DFT results

Task: estimate the HSE06 result for magnesium on the copper site in copper bismuth selenide CuBiSe2 [Pnma] (25% Mg-doped).
Answer: calculated widest gap near the Fermi level 0.657 eV and calculated gap between filled and empty levels 0.000 eV

Task: estimate the PBEsol result for tantalum on the molybdenum site in ordered Rb1.5Na0.5MoO4 [P-3m1] (substituted fraction x = 1/6).
Answer: calculated widest gap near the Fermi level 4.385 eV and calculated gap between filled and empty levels 0.000 eV
Experiment gives undoped Rb1.5Na0.5MoO4 (P-3m1) an optical gap of 4.84 eV (UV-vis-NIR diffuse reflectance edge).